| formula | symmetry | experimental value | functional | remark | result |
|---|---|---|---|---|---|
| Na2CuAlP2 | Ibam | - | vdW-DF3-opt2 | - | density ρ 3.07 g/cm3; energy relative to competing phases -11 meV per atom |
| CaSrIBr3 | Pc | - | r²SCAN, of the electrons alone, at long wavelengths | - | n_max − n_min 0.015; refractive index 1.853 |
| Li3ClF2 | I4/mmm | - | DFT (r2SCAN) | - | formation energy from the elements -2.77 eV/atom |
| CaBe2Ge2-type Pd2SrSb2 | - | - | DFT (r2SCAN) | - | net magnetization 0.00 μB/atom |
| NbNi2Ir | Pmmn | - | DFT (PBEsol) | - | mean atomic volume 12.9 Å^3/atom |
| Os2CrV2Si | P-3m1 | - | DFT (r2SCAN) | - | mean atomic volume 12.8 Å^3/atom |
| Li4(BH4)Cl3 | P63cm | - | DFT (r2SCAN) | - | mean atomic volume 14.3 Å^3/atom |
| IrAs2 (iridium diarsenide) | Pa-3 | - | isotropic Eliashberg theory in r²SCAN | - | isotropic Eliashberg T_c (r2SCAN) 20.4 K |
| NaB2F7 | P2_1 | - | r²SCAN+rVV10 | - | density ρ 2.23 g/cm3; energy of cohesion 5.11 eV/atom |
| InIrNbLi | F-43m | - | hybrid DFT (HSE06) | - | calculated smallest direct band-gap energy E_g,dir 1.59 eV |
| Zn5Li7Ge3 | P-43m | - | DFT (r2SCAN) | - | energy relative to competing phases 35 meV per atom; DOS at E_F 0.16 per eV per atom |
| KReO6C | I-4 | - | DFT (r2SCAN) | - | net magnetization 0.00 μB/atom |
| TlGeClF2 | P2_1/m | - | DFT (PBE) | - | formation energy from the elements -1.68 eV/atom |
| In4CdNiLu | P4/mmm | - | phonons alone in r²SCAN, at 300 K | - | mean free path of conduction electrons at 300 K with the r2SCAN meta-GGA 14.8 nm |
| Pt2BiTe3 | P3m1 | - | DFT (r2SCAN) | - | net magnetization 0.00 μB/atom |
| HgY2O2 | I4/mmm | - | DFT (r2SCAN) | - | density ρ 7.37 g/cm3; energy relative to competing phases 30 meV per atom; energy of cohesion 5.61 eV/atom; DOS at E_F 0.21 per eV per atom |
| SnAuCaLi | F-43m | - | anisotropic Eliashberg theory in PBEsol | - | superconducting critical temperature T_c (anisotropic Migdal–Eliashberg) 0.0 K |
| Cd3Se2Br2 | P-4m2 | - | r²SCAN+D4 | - | average electron effective mass 0.21 m0 |
| Be3Au2 | I4/mmm | - | DFT (r2SCAN) | - | formation energy from the elements -0.04 eV/atom |
| HAsO2 (metaarsenious acid) | P2_1 | - | r²SCAN+D4 | - | density ρ 3.25 g/cm3 |
| KCo4P3O12 | Pnnm | - | r²SCAN+U | the magnetic order is undecided | maximum local magnetic moment 2.61 μ_B; spontaneous magnetization 0.28 T; min(E_non-FM) − E_FM -4 meV per magnetic atom |
| MgSc2S4 | Fd-3m | volume 21.43 Å³/atom (diffraction) | DFT (r2SCAN) | - | mean atomic volume 21.6 Å^3/atom |
| SnCeN | P4/nmm | - | DFT (r2SCAN) | - | net magnetization 0.00 μB/atom |
| 1T-zirconium(IV) selenide | - | band gap 1.18 eV | DD-RSH-CAM with spin-orbit coupling | - | calculated electronic band gap 1.02 eV |